First-principles data

trigonal Zr₂CN₄ (No. 164) was studied in BEEF-vdW, where its energy of formation equals -1.10 eV per atom.
Within PBEsol, cubic RbCdIrH₆ (No. 216) is found to have a volume of 11.4 Å³ per atom.
Within r²SCAN, tetragonal Nb₃B₂ (No. 127) is found to have an energy of formation of -0.71 eV per atom.
Within TM, Ag2ZnI4 (P-42m) is found to have a hole mass (harmonic mean over directions) of 0.549 m_e.
Sr2AlNbO6 (I4/m) (+2.4% uniaxial strain along [110], other dimensions held) was studied in r²SCAN (remark: doubtful), where its static permittivity equals 31.4. As measured, unstrained Sr2AlNbO6 (Fm-3m) has a static permittivity of 18.7 (polycrystal, 90 K, capacitance bridge).
ScAl3GeO8 (Cm) was studied in r²SCAN (remark: doubtful: the cell and its end members may not have kept one structure), where its energy of mixing from Al4GeO8 and Sc4GeO8 in the C2/m structure equals 9.728 meV/atom.
monoclinic ordered Sn₀.₁₂₅Si₀.₈₇₅ (No. 8) ((001) biaxial strain, ε = -1.6%) was studied in HSE06, where its volume equals 21.2 Å³ per atom.
chalcopyrite ZnSnP₂ (+1.5% uniaxial deformation along [110]) was studied in r²SCAN, where its energy relative to the unstrained cell equals 1.762 meV/atom and its uniaxial stress, positive in tension equals 1.653 GPa.
Within HSE06, trigonal MoSi₅Sn₆ (No. 156) is found to have a net moment of 0.17 μB per atom.
Within r²SCAN, rhombohedral ordered Ga₀.₆Al₀.₄Sb (No. 160) is found to have a lowest optical phonon at the zone centre (negative if imaginary) of 34.67 cm⁻¹, a mean lattice thermal conductivity at 300 K of 35.26 W/(m K), a lattice thermal conductivity across the c axis at 300 K of 37.66 W/(m K) and a mean lattice thermal conductivity at 300 K with a single isotope of each element of 36.01 W/(m K).
tetragonal PdAuIn₂ (No. 123) (under an applied pressure of 15 GPa) was studied in r²SCAN, where its lowest optical phonon at the zone centre (negative if imaginary) equals 79.98 cm⁻¹.
tetragonal LiRh₂NiC (No. 123) was studied in rev-vdW-DF2, where its energy of formation equals -0.07 eV per atom.
Within r²SCAN, orthorhombic HfZrNiSi₃ (No. 38) (constrained to the HfTiNiSi₃ lattice) is found to have a lowest optical phonon at the zone centre (negative if imaginary) of 125.2 cm⁻¹.
Within HSE06, cubic Ra₂ZnSeO₆ (No. 225) is found to have a volume of 13.3 Å³ per atom.
Within DD-r2SCANH+SOC, orthorhombic InSbS₃ (No. 36) is found to have a computed smallest direct gap of 1.865 eV.
trigonal SiC (No. 156) was studied in LDA, where its lowest optical phonon at the zone centre (negative if imaginary) equals 165.2 cm⁻¹.